First-principles data

- Al2PtCo (Pmc21): PET-OMat-S (machine-learned potential) ΔH_f -0.6 eV per atom
- LiAlNbP3 (Ama2), on the lattice of LiAlVP3: DFT (PBEsol) mean distance to the closest neighbouring atom 2.406 Å, average Nb-site bond length (5 nearest neighbors) 2.438 Å
- Cu2Ir (P-3m1), -1.5% (0001) biaxial strain: DFT (PBE) (remark: without LO-TO splitting) highest-frequency Γ mode without LO–TO splitting 237 1/cm
- SnSiO4 (P21), +3.6% strain along [100], no Poisson relaxation: AM05 directional harmonic mean hole mass ⟨1/m_h*⟩⁻¹ 4.600 m_e
- Cd4Pb2S3Se3 (P3m1): MACE-MPA-0 (machine-learned potential) ΔH_f -0.5 eV per atom
- lead dioxide (PbO2) (P42/mnm), keeping the CrO2 lattice: rSCAN computed electronic band gap 3.0 eV [experimental value: unstrained PbO2 (β, P42/mnm): optical gap = 1.7 eV]
- WZ indium phosphide: WC volume 26 A^3/atom [experimental value: InP (F-43m): volume = 25.27 Å³/atom (diffraction)]
- Al3InAs4 (P-43m), -0.5% uniaxial strain along [110]: r2SCAN meta-GGA volume 24 A^3/atom